Calculated properties

crystal, space group, system, functional, remark, result, experiment
Ag2 Mn1 O10 V3, "Pm, No. 6", -, PBE+U, -, lattice constant a 5.177 Å; lattice constant b 3.645 Å; lattice constant c 11.65 Å; β of the conventional cell 92.20 °, -
O4 Pb3 Sn1, "I4mm, No. 107", "+2.4% biaxial strain in the (001) plane, other dimensions held", rev-vdW-DF2, doubtful, hole mass (harmonic mean over directions) 2.615 m_e, -
InGa3TeSe3, P3m1, -0.75% biaxial strain in the (0001) plane, PBE+D3(BJ), without LO-TO splitting, highest zone-center phonon 299 cm⁻¹, -
thiospinel CuNi2S4, -, -, r²SCAN, -, volume 15.4 Å³ per atom, -
Ge1 O2 S2 Si1, "C2, No. 5", +2.25% shear strain between [010] and [100], GGA-PBEsol, doubtful, hole mass (harmonic mean over directions) 2.171 m_e, -
tantala, "Cmmm, No. 65", -0.8% uniaxial strain along [100], r²SCAN, -, lattice constant a 3.815 Å; lattice constant b 13.11 Å; lattice constant c 3.866 Å; density 7.589 g/cm³; mean distance to the nearest neighbour 1.934 Å; shortest distance from O to its first shell of neighbours 1.903 Å, unstrained Ta2O5 (phase not stated): density 8.2 g/cm³ (printed as specific gravity)
B2 AuZn, "Pm-3m, No. 221", +1% biaxial strain in the (001) plane, GGA-PBE, -, lowest optical phonon at the zone centre (negative if imaginary) 125.9 cm⁻¹, -
C1 Hf2 N4 Zr3, "I4mm, No. 107", "+2% uniaxial strain along [110], other dimensions held", GGA-PBE, -, "density of states within about 0.2 eV of the Fermi level 0.314 states/eV per atom; energy relative to the unstrained cell 7.232 meV/atom; uniaxial stress, positive in tension 9.369 GPa", -
Bi2 O9 Pb4, "P-3m1, No. 164", -, GGA-PBE, -, volume 16.9 Å³ per atom, -
TiO2-II, Pbcn, -, GGA-PBE, -, density 4.216 g/cm³; mean distance to the nearest neighbour 1.877 Å; lattice constant a 4.580 Å; lattice constant b 5.576 Å; lattice constant c 4.927 Å; shortest distance from Ti to another atom 1.877 Å, "density 4.329 g/cm³ (TiO2 II (α-PbO2 type)), a = 4.531, b = 5.501, c = 4.906 Å (powder, on the paper's own axes)"
H2MnFeO4, Pmc21, at 2 GPa, GGA-PBEsol, -, density of states within about 0.4 eV of the Fermi level 0.411 states/eV per atom; spin polarisation near the Fermi level -39.99 %; largest spin moment on one atom 3.444 μB, -
Cd2 La1 N4 Ta1, "I-4m2, No. 119", at 6 GPa, TPSS, -, density of states within about 0.2 eV of the Fermi level 0.068 states/eV per atom, -
Al1 Ga1 P2, "R3m, No. 160", -, DFT-LDA, -, volume 20.1 Å³ per atom, -
Co1 Ni1 Ru1, "Cm, No. 8", +1.2% biaxial strain in the (100) plane, GGA-PBEsol, -, "density of states within about 0.2 eV of the Fermi level 1.337 states/eV per atom; spin polarisation near the Fermi level -13.69 %; largest spin moment on one atom 1.399 μB; energy relative to the unstrained cell 3.500 meV/atom; mean in-plane stress, positive in tension 4.017 GPa", -
Cl1 I2 Na3, "P-3m1, No. 164", +3% biaxial strain in the (0001) plane, GGA-PBE, -, "energy relative to the unstrained cell 4.311 meV/atom; mean in-plane stress, positive in tension 0.837 GPa", -
SiGe7, P3m1, -3% uniaxial strain along [0001], GGA-PBEsol, -, lowest optical phonon at the zone centre (negative if imaginary) 45.73 cm⁻¹, -